DFT results

Formula & Symmetry & Case & Theory & Remark & Result & experiment \\
\hline
Ta2O5 & P-1 & - & GW (G₀W₀@HSE06) & - & computed VBM–CBM gap 5.27 eV & Ta2O5 (phase not stated): band gap 4.0 eV \\
CsGaTe2 & Ama2, no. 40 & +1.5% shear strain between [100] and [001] & optB88-vdW & - & effective mass of electrons 0.73 m₀ & - \\
CoTiF6 & Fm-3m, no. 225 & on the lattice of MnTiF6 & PBEsol & - & C44 22.92 GPa; largest on-site spin moment 2.725 Bohr magnetons; isotropic Poisson ratio (VRH) 0.296; isotropic aggregate VP 5.902 km/s; S-wave velocity of the polycrystalline material 3.179 km/s; ΘD (elastic) 424.4 K & - \\
zirconium triselenide & Cmcm, no. 63 & at 3 GPa & r2SCAN+D3(BJ) & - & lattice parameter along the a axis 5.326 Å; length of lattice vector b 18.43 Å; lattice constant c 3.712 Å; density ρ 5.981 g/cm³; average nearest-neighbor distance 2.536 Å; min. Zr–1NN distance 2.717 Å & - \\
VMnCoPt & Pmmm & - & PBEsol & doubtful & mL (most magnetic element) 0.024 Bohr magnetons & - \\
In2ScPd3 & P4/mmm, no. 123 & - & PBEsol & - & C33 170.7 GPa; C44 56.21 GPa; isotropic Poisson ratio (VRH) 0.357; isotropic aggregate VP 4.444 km/s; S-wave velocity of the polycrystalline material 2.097 km/s; ΘD (elastic) 271.9 K & - \\
IrNiGe2Si2 & R-3m & - & MACE-MPA-0 (machine-learned potential) & without LO-TO splitting & highest optical phonon frequency at Γ 319 1/cm & - \\
MgHg2S2Se & C2 & - & AK13 & - & mh* (harmonic average over directions) 0.986 m₀ & - \\
EuSrTi2O6 & I-42m, no. 121 & at 2 GPa & PBEsol & - & mean atomic volume 11.6 Å3/atom & - \\
Sr2Mg2ZnHg3Si4 & P1, no. 1 & Cm order with 39% unlike pairs & PBEsol & - & electronic density of states near the Fermi level (within about 0.4 eV) 0.203 states/eV per atom & - \\
MnNi3 & I4/mmm, no. 139 & - & PBEsol & - & mean atomic volume 10.7 Å3/atom & MnNi3 (Pm-3m): volume 11.60 Å³/atom (diffraction) \\
TlNiInF6 & P312, no. 149 & on the lattice of TlNiGaF6 & CHGNet 0.3.0 (machine-learned potential) & - & Voigt–Reuss–Hill shear modulus 6.79 GPa; Young's modulus (Voigt–Reuss–Hill average) 19.09 GPa; C11 61.00 GPa; C12 43.03 GPa; C13 27.04 GPa; C33 30.13 GPa & - \\
strontium zirconium oxide & Cmcm, no. 63 & at 5 GPa & revM11 & - & computed VBM–CBM gap 10.95 eV & - \\
Cs2Ca2AsSb & P4mm, no. 99 & on the lattice of Cs2Sr2AsSb & PBEsol & - & effective mass of electrons 0.20 m₀ & - \\
ZnSbP & P3m1, no. 156 & - & HSE12 & - & electronic density of states near the Fermi level (within about 0.2 eV) 0.252 states/eV per atom; average vF 10.71 10⁵ m/s & - \\
WIrO4 & Cmmm, no. 65 & -0.5% biaxial strain in the (100) plane & r2SCAN & - & maximum distance from W to its first-shell neighbors 2.006 Å; lattice strain perpendicular to the (100) planes 0.274 % & - \\
Fe5Co2Sn & I4/mmm, no. 139 & - & PBEsol & - & compression modulus 182 GPa & - \\
Fe6Co2Pt3Ni & Amm2 & +2.25% biaxial strain in the (100) plane & PBEsol & doubtful & strain energy 6.284 meV/atom & - \\
SbAsTe3 & C2/m, no. 12 & - & BEEF-vdW & - & ΔHf -0.04 eV/atom & - \\
Mn3Au4In & I4/mmm, no. 139 & - & mBEEF & not the ground state; doubtful: it includes the strain energy of another functional's geometry & ΔHf -0.33 eV/atom & - \\
C6H5BrN2 & P-1, no. 2 & - & LDA & doubtful & effective mass of electrons 7.94 m₀ & - \\
SbIn3O6 & P21/m, no. 11 & - & SevenNet-l3i5+D3(BJ) (machine-learned potential) & - & mean atomic volume 13.1 Å3/atom & - \\
MoMn3 & Cmcm, no. 63 & - & MACE-MPA-0 (machine-learned potential) & - & Voigt–Reuss–Hill shear modulus 65.94 GPa; Young's modulus (Voigt–Reuss–Hill average) 168.4 GPa; isotropic Poisson ratio (VRH) 0.277; isotropic aggregate VP 4.953 km/s; S-wave velocity of the polycrystalline material 2.750 km/s; ΘD (elastic) 393.8 K & - \\
V2SnO6 & P-31m, no. 162 & spins alternating (11-20) planes & HSE06 & - & net magnetization 0.00 μ_B/atom & - \\
C6H6AlIO2 & P-1, no. 2 & - & rVV10 & doubtful & effective mass of electrons 3.24 m₀ & - \\
Ca2CoOsO6 & I4/m, no. 87 & - & r2SCAN & - & lowest optical phonon frequency at Γ (imaginary shown as negative) -105.9 1/cm & - \\
AlB2-type TaB2 & P6/mmm & - & TPSS & - & computed VBM–CBM gap 0.00 eV & band gap 0 eV (metallic, no gap) \\
Ta5Ru & C2/m & - & MACE-MPA-0 (machine-learned potential) & - & mean atomic volume 17.4 Å3/atom & - \\
NaVCoP2 & I-4m2, no. 119 & - & MS-B86bl & - & computed VBM–CBM gap 0.00 eV & - \\
ScY6GaN8 & P3m1 & - & SevenNet-0+D3(BJ) (machine-learned potential) & - & lowest optical phonon frequency at Γ (imaginary shown as negative) 64.79 1/cm & - \\
KOsOCl4 & C2/m & +1.6% uniaxial strain along [010] & r2SCAN+D3(BJ) & - & maximum distance from O to its first-shell neighbors 1.883 Å; mean strain normal to the load axis -0.521 % & - \\
Rb2TeAt6 & I4/m, no. 87 & - & OFR2 & doubtful & mh* (harmonic average over directions) 0.819 m₀ & - \\